Calculated properties

| compound | symmetry | case | theory | computed smallest direct gap [eV] | observed |
|---|---|---|---|---|---|
| Cu2O | Pn-3m | +1.2% biaxial strain in the (001) plane | mBJ | 0.803 | unstrained Cu2O (cuprite, Pn-3m): band gap 2.06 eV |
| BP | P-6m2 | - | HSE06 | 1.249 | BP (F-43m): smallest direct gap 4.25 eV (film, photo- and electroreflectance) |
| antimony sulfobromide (SbSBr) | Pnma | - | HSE06@PBE | 2.543 | band gap 2.2 eV (single crystal, photoconductivity spectrum) |
| ordered GaTe$_{0.25}$Se$_{0.625}$S$_{0.125}$ | P3m1 | - | HSE06@PBE | 1.020 | - |